How well do first-principles methods describe C5H9EuN2O8 (C2221)?

### Volume
| source | value | notes |
|---|---|---|
| r²SCAN+rVV10 | 10.62 Å³/atom | calculated |
| experiment | 10.75 Å³/atom | 296 K, diffraction |